Calculated properties

| compound | space group | case | functional | remark | result | experimental value |
|---|---|---|---|---|---|---|
| Sr3Zn3Ga | P-1 | Hg_Zn (next to 2 Zn), 1 in every 12 substituted | DFT-r2SCAN | - | unit-cell parameter a 4.649 Å; unit-cell edge length b 6.106 Å; lattice parameter c 15.13 Å; ⟨dNN⟩ (dopant site, 2-fold coordination) 2.818 Å; volume change per atom 0.742 % | - |
| FrVTe2 | C2/c | - | DFT-r2SCAN | - | enthalpy of formation -0.83 eV atom⁻¹ | - |
| Rb2ZnGe | Cmcm | neutral Rb_i, 32 atoms per supercell | DFT-r2SCAN | - | largest displacement magnitude among host-lattice atoms 1.547 Å | - |
| bcc Au | - | Rh_Au, 1 in every 32 substituted | r²SCAN-L | - | ΔE_sub 0.58 eV | - |
| Pd2Si | P31m | Sn_Pd (4-fold site), 1 in every 18 substituted | r²SCAN+SOC | - | electronic DOS in a window of about ±0.4 eV centered on the Fermi energy 0.236 states/eV per atom | - |
| HfZr3O | R-3m | Cl_O, 1 in every 7 substituted | optPBE-vdW | doubtful: it includes the strain energy of another functional's geometry | ΔE_sub 4.70 eV | - |
| Cd2Hg2SSe3 (11-20) surface | P3m1 | 10.7 Å thin film | MACE-MPA-0 (machine-learned potential) | - | γ_surf 0.16 J/m2 | - |
| Cs2SiH6 | Fm-3m | Ga substituting for Si, 1 in 8 | DFT-PBEsol | - | total magnetic moment per cell 1 μB; maximum site-projected spin moment 0.101 μB | - |
| B-V2O5 | C2/c | Rh_V, dopant: Rh, 25% | DFT-PBEsol | - | computed max. energy gap near EF 0.877 eV; computed energy of the lowest unoccupied state relative to the highest occupied state 0.000 eV | undoped V2O5 (orthorhombic layered (Pmmn)): optical gap 2.38 eV (optical reflectance) |
| La8RuIrPt2 | P2/m | neutral Ir-on-Pt antisite, 24-atom cell | optB88-vdW | - | electronic DOS in a window of about ±0.4 eV centered on the Fermi energy 0.981 states/eV per atom | - |
| Pt3Pd2Zn4 | P-3m1 | (11-20) surface, 8.5 Å film | DFT-PBEsol | - | γ_surf 1.57 J/m2 | - |
| ZnV2O6 | C2 | - | AM05 | doubtful: this method may have relaxed the cell to another structure than the given one | computed max. energy gap near EF 2.567 eV; computed energy of the lowest unoccupied state relative to the highest occupied state 2.567 eV | ZnV2O6 (C2/m): band gap 2.09 eV (powder, diffuse reflectance) |
| TiMo3C2N2 | P3m1 | neutral V_N (next to 6 Mo), 32 atoms per supercell | PBEsol+DMFT | - | highest long-lived on-site d-electron moment in the paramagnetic (PM) phase 0.211 μB; highest instantaneous on-site magnetic moment of the d electrons 1.742 μB | - |
| BaPbCl4 (101) surface | P4/mmm | 8.2 Å thin film | DFT-PBEsol | - | electron affinity 3.48 eV | - |
| PbS2 (010) surface | Pnnm | 10.5 Å thin film | MS2 | - | computed band gap 1.06 eV | - |
| NbCrN | P4/nmm | (101) surface, 11.1 Å film | PBEsol+DMFT | - | computed band gap 0.00 eV | - |
| Ti2Cr2AlC3 | P63/mmc | - | PBEsol+DMFT | - | highest long-lived on-site d-electron moment in the paramagnetic (PM) phase 0.824 μB; highest instantaneous on-site magnetic moment of the d electrons 2.094 μB | - |
| CoPd3 | R-3m | - | GAM | - | average volume per atom 15.0 Å³ per atom | - |
| Ti2CSi MAX phase | - | neutral C_i, 32 atoms per supercell | mTASK | - | electronic DOS in a window of about ±0.4 eV centered on the Fermi energy 0.303 states/eV per atom | - |
| Ga2AlP2As | P1 | neutral V_Ga (site 3 of 4), 24-atom supercell, referenced to the pure elements | DFT-PBEsol | doubtful | ΔEf 3.83 eV | - |
| Ag3Cu7 | P4/mmm | - | DFT-HSE06 | doubtful: it includes the strain energy of another functional's geometry | enthalpy of formation 0.05 eV atom⁻¹ | - |
| SrPt3Si2 | P63/mmc | (10-10) surface, 7.2 Å film | SCAN+rVV10 | - | WF 4.49 eV | - |
| Cs2CdAsH | P21/m | - | DFT-HSE06 | - | computed band gap 2.07 eV | - |
| NaTbS2 (11-20) surface | R-3m | 4.0 Å thin film | PBEsol+SOC | - | maximum site-projected spin moment 5.727 μB; largest single-atom μ_orb (magnitude) 1.264 μB | - |
| HfTiSe3Te | P3m1 | Bi substituting for Te, 1 in 4 | HSE12 | - | electronic DOS in a window of about ±0.4 eV centered on the Fermi energy 0.261 states/eV per atom | - |
| Ru3CuAl4 | P4/mmm | - | rMS-RPBEl | doubtful: it includes the strain energy of another functional's geometry | enthalpy of formation -0.65 eV atom⁻¹ | - |
| LiNbO3-type ZnTiO3 | - | In_Ti, 1 in every 14 substituted | DFT-HSE06 | doubtful: it includes the strain energy of another functional's geometry | ΔE_sub 7.83 eV | - |
| Mg2RhCoSb2 | C2/c | Bi_Sb, 1 in every 8 substituted | DFT-HSE06 | - | electronic DOS in a window of about ±0.4 eV centered on the Fermi energy 0.245 states/eV per atom; spin polarisation of the electronic states near the Fermi level 33.52 %; total magnetic moment per cell 7.603 μB; maximum site-projected spin moment 1.806 μB | - |
| Lu5ScRu4Al2 | I4/mmm | - | PET-OMAD-S (machine-learned potential) | - | enthalpy of formation -0.45 eV atom⁻¹ | - |
| Sr2ZnPAs | Cmc21 | - | r²SCAN+D3(BJ)-ATM | - | enthalpy of formation -1.15 eV atom⁻¹ | - |
| Fe5As | Cmmm | - | DFT-PBEsol | - | computed band gap 0.00 eV | - |
| NiNb2S6 | C2/m | - | rVV10 | - | electronic DOS in a window of about ±0.2 eV centered on the Fermi energy 0.186 states/eV per atom; polycrystalline shear modulus in the Voigt-Reuss-Hill approximation 23.64 GPa; E_Hill 60.67 GPa; ν (Hill average) 0.283 | - |